DFT results

## TiSnS4 (space group Cm), sheet, 2 layers
LDA results
remark: doubtful
DOS near E_F (about ±0.2 eV): 0.183 states/eV per atom

## ScInN2, (010)-oriented film, parent-cubic {110} orientation, thickness of about 8 Å, with replacement of the outermost scandium by gallium
r²SCAN results
DOS near E_F (about ±0.2 eV): 0.195 states/eV per atom

## TiNbGe4(110) slab (space group F222), d_slab = 4.3 Å
PBEsol results
DOS near E_F (about ±0.2 eV): 0.544 states/eV per atom

## Ni2GaAs (space group Pmn21)
LDA results
DOS near E_F (about ±0.2 eV): 0.393 states/eV per atom

## RhCoAl2(110) slab (space group P4/mmm), d_slab = 8.3 Å
WC results
DOS near E_F (about ±0.2 eV): 0.521 states/eV per atom
spin polarization near E_F: -18.33 %
maximum local spin moment: 0.427 Bohr magnetons

## titanium monosilicide(010) slab (space group Cmmm), d_slab = 8.3 Å
PBE+rVV10L results
DOS near E_F (about ±0.2 eV): 0.839 states/eV per atom

## InAl4(110) slab (space group I4/mmm), d_slab = 4.2 Å
PBE results
remark: doubtful
DOS near E_F (about ±0.2 eV): 0.566 states/eV per atom

## B20 manganese monosilicide(001) slab, d_slab = 6.7 Å
LDA results
DOS near E_F (about ±0.2 eV): 0.793 states/eV per atom
spin polarization near E_F: -18.77 %
maximum local spin moment: 2.390 Bohr magnetons

## Pd2Ni3(001) slab (space group Immm), d_slab = 19.9 Å
PBEsol results
DOS near E_F (about ±0.2 eV): 1.658 states/eV per atom
spin polarization near E_F: -78.12 %
maximum local spin moment: 0.826 Bohr magnetons

## B2 CoTi(110) slab (space group Pm-3m), d_slab = 10.5 Å
PBE results
remark: doubtful
DOS near E_F (about ±0.2 eV): 0.853 states/eV per atom

## Li2PtGa(110) slab (space group F-43m), d_slab = 6.3 Å
PBE results
DOS near E_F (about ±0.2 eV): 0.428 states/eV per atom

## Y3Au2(100) slab (space group P4/mbm), d_slab = 8.0 Å
LDA results
DOS near E_F (about ±0.2 eV): 1.143 states/eV per atom

## NbMo(100) slab (space group P2/m), d_slab = 9.3 Å
PBEsol results
DOS near E_F (about ±0.2 eV): 0.684 states/eV per atom

## Ga2GeTe(11-20) slab (space group R3m), d_slab = 6.2 Å
PBE results
remark: doubtful
DOS near E_F (about ±0.2 eV): 0.122 states/eV per atom

## orthorhombic copper germanium selenide(100) slab, d_slab = 8.0 Å
PBE+D3(BJ) results
remark: doubtful
DOS near E_F (about ±0.2 eV): 0.156 states/eV per atom

## TiSi2-type titanium digermanide(100) slab, d_slab = 7.6 Å
PBEsol results
DOS near E_F (about ±0.2 eV): 0.792 states/eV per atom

## Ca2P (space group R-3m)
PBE results
DOS near E_F (about ±0.2 eV): 0.601 states/eV per atom
mean magnitude of the group velocity on the Fermi surface: 3.011 10⁵ m/s

## CoSBr (space group Pmmn), isolated sheet, 1L nanosheet
rev-vdW-DF2 results
DOS near E_F (about ±0.2 eV): 0.322 states/eV per atom

## Fe2Co2PtNi(110) slab (space group P4/mmm), d_slab = 6.1 Å
PBE results
DOS near E_F (about ±0.2 eV): 0.919 states/eV per atom
maximum local spin moment: 2.980 Bohr magnetons

## InPbTe2, (110)-oriented film, ~13 Å thick ({100} of the parent cubic lattice)
PBE results
remark: doubtful
DOS near E_F (about ±0.2 eV): 0.350 states/eV per atom

## Mn2FeSn(100) slab (space group Ama2), d_slab = 6.3 Å
PBEsol results
remark: doubtful
DOS near E_F (about ±0.2 eV): 1.017 states/eV per atom
spin polarization near E_F: -26.09 %

## HfTiN2(001) slab (space group Pmmn), d_slab = 10.5 Å
r2SCAN+D3(BJ)-ATM results
DOS near E_F (about ±0.2 eV): 0.395 states/eV per atom

## AgCuAl (space group Imm2), (100) surface, 9.1 Å film
LDA results
DOS near E_F (about ±0.2 eV): 0.383 states/eV per atom

## nickel, (110)-oriented film, thickness ≈ 7 Å
WC results
DOS near E_F (about ±0.2 eV): 1.742 states/eV per atom
spin polarization near E_F: -82.65 %
maximum local spin moment: 0.778 Bohr magnetons

## In2GaN2As(010) slab (space group Imm2), d_slab = 5.6 Å
LDA results
DOS near E_F (about ±0.2 eV): 0.197 states/eV per atom

## CoNi3 (space group P6_3/mmc)
WC results
DOS near E_F (about ±0.2 eV): 1.512 states/eV per atom
spin polarization near E_F: -78.35 %
maximum local spin moment: 1.769 Bohr magnetons
experimental value: CoNi3 (alloy, Fm-3m): ordered moment 1.9 μB (for Co, neutron diffuse scattering)

## CrSn2, (0001) film, about 7 Å thick
PBEsol results
DOS near E_F (about ±0.2 eV): 0.745 states/eV per atom
maximum local spin moment: 3.087 Bohr magnetons

## Si5C2Ge3 (space group I-4m2)
PBEsol results
DOS near E_F (about ±0.2 eV): 0.090 states/eV per atom

## MoAs2 (space group I4/mmm)
LDA results
DOS near E_F (about ±0.2 eV): 0.683 states/eV per atom
mean magnitude of the group velocity on the Fermi surface: 5.585 10⁵ m/s

## Zr2CoP (space group P21/m)
PBEsol results
DOS near E_F (about ±0.2 eV): 0.842 states/eV per atom

## NiSi2 (space group Fm-3m), (110) surface, 9.6 Å film
r²SCAN results
DOS near E_F (about ±0.2 eV): 0.282 states/eV per atom

## MgPb(110) slab (space group P4/mmm), d_slab = 13.1 Å
LDA results
DOS near E_F (about ±0.2 eV): 0.438 states/eV per atom